First-principles data

Compound  Space group  System  Theory  Remark  Result  experiment
Se3S  Im-3m  -  PBEsol  -  bulk modulus K 86 GPa  -
Hf2TiC3  Immm  -  SevenNet-0 (machine-learned potential)  -  atomic volume 11.9 A^3/atom  -
Hf4SSe7  P1  Bi substituting for Se (site 5 of 7), 1 in 14  PBE+D3(BJ)  -  lattice parameter a 3.689 angstrom; unit cell dimension b 6.389 angstrom; unit cell dimension c 12.87 angstrom; average bond length at the dopant site (3 nearest neighbors) 3.045 angstrom; ΔV_atom/V_atom 1.087 %  -
YRuBi  F-43m, cubic  neutral V_Bi center, 24-atom supercell, referenced to the pure elements  PET-OMat-S (machine-learned potential)  -  E_form 2.69 eV  -
Zn6S2Se3Te  P3m1, trigonal  neutral V_S center (site 1 of 2), 36-atom supercell, referenced to the pure elements  PBEsol  -  E_form 3.65 eV  -
Ga5P2As3  R3m  -  PET-OMAD-S (machine-learned potential)  -  atomic volume 21.6 A^3/atom  -
In2AlAs2Sb (100) surface  Imm2, orthorhombic  6.5 Å slab  PBE+D3  doubtful: it includes the strain energy of another functional's geometry  E_surf 0.65 J/m2  -
Mg2GeSiO6  R3, rhombohedral  neutral V_Mg center (site 1 of 2), calculated in a cell of 40 atoms  PBEsol  -  avg. 1NN radial relaxation around the defect (+ outward, − inward) 0.077 angstrom; maximum host-atom displacement Δr_max 0.131 angstrom  -
NbMoN2 (11-20) surface  P3m1, trigonal  4.4 Å slab  r2SCAN  -  calculated E_g 0.00 eV  -
Ti2AgCu (110) surface  P4mm, tetragonal  8.9 Å slab  PBE  doubtful: it includes the strain energy of another functional's geometry  E_surf 1.66 J/m2  -
ordered As2Se1.5S1.5  -  atomically thin sheet  PBE  doubtful  valence band maximum below the vacuum level 5.62 eV  -
ZrTi2N3 (100) surface  C2/m, monoclinic  19.6 Å slab  PET-OMat-S (machine-learned potential)  -  E_surf 0.92 J/m2  -
MnZnAl4Te8  P1, triclinic  neutral Li_i center, calculated in a cell of 28 atoms  LDA  -  total spin moment per cell 9 μ_B; largest atomic spin magnetic moment 4.180 μ_B  -
NaSn2 (100) surface  Fmmm, orthorhombic  7.0 Å slab  PBE  doubtful  DOS near E_F (about ±0.2 eV) 0.491 states/eV per atom  -
Sn3GeSe8  P2/m  -  MACE-MPA-0+D3(BJ) (machine-learned potential)  without LO-TO splitting  highest phonon wavenumber at q = 0 (without LO–TO splitting) 213 cm⁻¹  -
ZnSnO3  P2/c  Al substituting for Sn, 25% Al  PBE  -  lattice parameter a 8.030 angstrom; unit cell dimension b 5.206 angstrom; unit cell dimension c 5.328 angstrom; average bond length at the dopant site (6 nearest neighbors) 2.018 angstrom; ΔV_atom/V_atom -4.900 %  -
VSSe  P3m1, trigonal  atomically thin sheet, 1-layer slab  LDA  doubtful  work function φ 5.69 eV  -
ordered Hf0.5Ti0.5C  R-3m, rhombohedral  neutral V_Hf center, calculated in a cell of 28 atoms  LDA  -  DOS near E_F (about ±0.4 eV) 0.281 states/eV per atom  -
1T-TiSe2  P-3m1, trigonal  P_Se center, 5.56% P doping  PBE+D3(BJ)  -  lattice parameter a 3.474 angstrom; unit cell dimension c 5.812 angstrom; average bond length at the dopant site (3 nearest neighbors) 2.420 angstrom; ΔV_atom/V_atom -1.208 %  -
KNaNb2O6  R3, rhombohedral  -  SevenNet-0+D3(BJ) (machine-learned potential)  -  isotropic shear modulus μ (Hill approximation) 31.48 GPa; E_VRH 82.14 GPa; maximum zone-centre vibrational frequency of the computational cell 775.0 cm⁻¹; excess enthalpy over a mechanical mixture of R-3 NaNbO3 and R-3 KNbO3 11.38 meV atom⁻¹  K0.5Na0.5NbO3 (alloy, Amm2): Young's modulus = 102 GPa (298 K, poled ceramic, constant field); KNaNb2O6 (alloy, Amm2): shear modulus = 54.6 GPa (ultrasonic interferometry at 2.7-10.8 GPa)
MnNiO2 (110) surface  P4/mmm, tetragonal  8.7 Å slab  PBE  not the ground state  mean NN distance 2.096 angstrom; film thickness (nucleus to nucleus) 6.567 angstrom; closest atom–atom distance 2.051 angstrom  -
Hf2TaC3  I4/mmm  -  SevenNet-0 (machine-learned potential)  -  isotropic shear modulus μ (Hill approximation) 145.3 GPa; E_VRH 372.3 GPa; elastic stiffness constant C11 462.4 GPa; elastic stiffness constant C12 252.8 GPa; elastic stiffness constant C13 131.8 GPa; elastic stiffness constant C33 588.0 GPa  -
IrO2  Cmmm  neutral Ir vacancy (site 2 of 2), under +1% of biaxial strain in the (110) plane, 24-atom cell, O-rich  PBEsol  -  E_form 0.83 eV  -
ordered Cd0.5Zn0.5Te  P3m1, trigonal  Bi_Cd center (site 1 of 3), 1 out of 9  LDA  doubtful  total spin moment per cell 0.328 μ_B; largest atomic spin magnetic moment 0.111 μ_B  -